First-principles data

According to MS1, Cu3NbO4 (I-42m, No. 121) has a calculated energy band gap of 0.00 eV.

According to DFT (LDA), Ca3In2O6 (I4/mmm) has a calculated energy band gap of 1.10 eV.

Measurements on ZnS (P63mc) find a band gap of 3.85 eV (4H). According to DFT-PBEsol, 4H-ZnS (P6_3mc, No. 186) has a calculated energy band gap of 2.12 eV.

At the DFT (LDA) level, ordered Al0.875In0.125P (P-3m1, No. 164) shows a calculated energy band gap of 0.00 eV.

At the MS1 level, W3NbAl2N2 (P3m1, No. 156) shows a calculated energy band gap of 0.00 eV.

As measured, unstrained Sr2CuO3 (single-chain cuprate, Immm) has a band gap of 1.5 eV. At the BEEF-vdW level, Sr2CuO3 (Immm, No. 71) (+1.5% biaxial strain in the (100) plane) shows a calculated energy band gap of 0.00 eV.

According to DSH, C17H15NO4 (P1) has a calculated energy band gap of 5.10 eV.

At the DFT-PBEsol level, AgIn3N2Se2 (P-4m2, No. 115) shows a calculated energy band gap of 0.00 eV.